{"formula": "AgLi", "sg": "R-3m, No. 166", "xc": "LDA", "density of electronic states g(E) within roughly 0.4 eV on either side of the Fermi level [states/eV per atom]": 0.279}
{"formula": "β-N4Si3", "sg": "P63/m, No. 176", "case": "(0001)-oriented surface, t_film = 4.4 Å", "xc": "PBE+D3(BJ)", "remark": "doubtful: it includes the strain energy of another functional's geometry", "surface energy γ [J/m2]": 3.18, "experiment": "N4Si3 (phase not stated): mean surface energy = 1.8 J/m² (powder, clean, not oxidised)"}
{"formula": "FeB-type TiSi", "sg": "Pnma", "case": "(001) surface, 9.9 Å film", "xc": "PBEsol", "work function Φ [eV]": 4.26}
{"formula": "MoO3-II", "case": "free-standing 2D crystal, number of layers: 2", "xc": "PBEsol", "CBM effective mass [mₑ]": 0.59}
{"formula": "Ta2PdS6", "sg": "C2/m", "xc": "PBE+D3(BJ)", "unit-cell edge length a [Å]": 11.58, "cell parameter along the b axis [Å]": 3.247, "lattice constant c [Å]": 9.850, "experiment": "a = 11.787, b = 3.272, c = 9.971 Å (diffraction, on the paper's own axes)"}
{"formula": "BaH2", "sg": "Pnma", "xc": "PBE0", "calculated E_gap [eV]": 4.44}
{"formula": "C2SiSn", "sg": "P3m1, No. 156", "case": "neutral carbon vacancy defect (VC) (next to 1 Si), vs. pure elements, 32 atoms/cell", "xc": "MACE-MPA-0+D3(BJ) (machine-learned potential)", "ΔE_f [eV]": 0.19}
{"formula": "AlGaInSb3", "sg": "Imm2, No. 44", "case": "(100)-oriented surface, t_film = 8.9 Å", "xc": "PBE+D3", "remark": "doubtful: it includes the strain energy of another functional's geometry", "surface energy γ [J/m2]": 0.62}
{"formula": "O4SiSn", "sg": "Pmn21, No. 31", "case": "(100)-oriented surface, t_film = 4.4 Å", "xc": "PBEsol", "ionization potential (IP) [eV]": 6.88}
{"formula": "GeSi2", "sg": "P3m1, No. 156", "case": "indium-on-germanium substitution (InGe) (site 2 of 2), sublattice concentration 1/8", "xc": "HSEsol", "remark": "doubtful", "total magnetic moment per cell [μ_B]": 0.000, "maximum spin magnetic moment on a single atom [μ_B]": 0.000}
{"formula": "Ge3N8Sn3", "sg": "Pm, No. 6", "case": "gallium-on-tin substitution (GaSn) (site 2 of 3), sublattice concentration 1/6", "xc": "PET-OMAD-S (machine-learned potential)", "substitutional energy [eV]": -0.56}
{"formula": "HgZnSeTe", "sg": "P3m1", "case": "(11-20) surface, 8.6 Å film", "xc": "HSE03", "calculated E_gap [eV]": 1.70}
{"formula": "wurtzite BeO", "case": "(10-10)-oriented surface, t_film = 14.0 Å", "xc": "HSE06@PBE", "E_vac − E_CBM [eV]": 1.08, "experiment": "BeO (P63mc): electron affinity = 1.5 eV"}
{"formula": "C2CrTi", "sg": "R-3m, No. 166", "case": "(10-10)-oriented surface, t_film = 4.3 Å", "xc": "PBE", "remark": "doubtful", "density of electronic states g(E) within roughly 0.2 eV on either side of the Fermi level [states/eV per atom]": 0.804}
{"formula": "MoSeTe", "sg": "P-6m2", "case": "W substituting for Mo (next to 6 Te), 1 in 8", "xc": "HSE03", "calculated largest eigenvalue gap in the neighborhood of the Fermi level [eV]": 0.858, "calculated gap between the highest occupied and lowest unoccupied levels [eV]": 0.858}
{"formula": "O3SSr", "sg": "P21/m, No. 11", "case": "(010)-oriented surface, t_film = 7.9 Å", "xc": "vdW-DF2", "ionization potential (IP) [eV]": 6.15}